DFT results

| compound | symmetry | system | method | result | measured |
|---|---|---|---|---|---|
| KScCd2F8 (potassium scandium cadmium fluoride) | #8 | [010] axis strained uniaxially by +0.75% | DFT (PBE) | cell parameter a 17.35 Å; cell length b 4.155 Å; cell length c 6.574 Å; D_calc 3.270 g/cm3; mean NN distance 2.104 Å; shortest Sc–neighbor distance in the first coordination shell 1.927 Å | - |
| Sr3NiSi2O8 | C2/c | - | DFT (r2SCAN) | total magnetic moment per atom 0.14 μB/atom | - |
| KLiNb2O6 (potassium lithium niobium oxide) | #146 | - | MACE-MPA-0+D3(BJ) (machine-learned potential) | heat of formation -2.61 eV/atom | - |
| NbReS4 (niobium rhenium sulfide) | - | isolated sheet | DFT (PBE) | mean NN distance 2.410 Å; thickness t measured between outermost atomic centres 3.197 Å; cell parameter a 3.210 Å; cell length b 5.565 Å; avg. NN distance at the Nb site (6 neighbors) 2.461 Å | - |
| LaCrGe3 (lanthanum chromium germanide) | #194 | biaxially strained by -3% in the (0001) plane | PW91 | total magnetic moment per atom 0.27 μB/atom | unstrained LaCrGe3 (hexagonal, P63/mmc): saturation moment per atom 0.25 μB |
| intermetallic Mg10ZnPb | #189 | - | DFT (PBE) | density of states within about 0.4 eV of the Fermi energy 0.382 states/eV per atom | - |
| Sc7InN8 | C2/m | +1% biaxial strain in the (010) plane, other dimensions held | DFT (PBE) | hole effective mass (harmonic mean over directions) 0.390 m_0; ΔE vs. the undeformed cell 3.443 meV per atom; average of the two in-plane principal stresses (tension taken as positive) 4.620 GPa | - |
| Ge1 O4 Zn3 | #160 | - | vdW-DF | electron effective mass m* 0.19 m_0 | - |
| ordered WSe1.25Te0.75 | #8 | [001] axis strained uniaxially by +1.5% | PBE+D3(BJ) | cell parameter a 27.06 Å; cell length b 3.353 Å; cell length c 5.887 Å; D_calc 9.600 g/cm3; mean NN distance 2.585 Å; shortest Te–neighbor distance in the first coordination shell 2.716 Å | - |
| RbNaH2O2 | Pm | +3% biaxial strain in the (001) plane | DFT (PBE) | lowest optical phonon frequency at Γ (imaginary shown as negative) 25.12 1/cm | - |
| ordered In0.5Ga0.5S | #160 | - | PBE+D3(BJ) | D_calc 4.353 g/cm3; mean NN distance 2.442 Å; cell parameter a 3.724 Å; cell length c 23.70 Å; avg. NN distance at the S site (3 neighbors) 2.442 Å | - |
| InTe (indium telluride) | - | isolated sheet, in the unit cell of InSe | HSE06@PBE | theoretical energy gap 1.81 eV | - |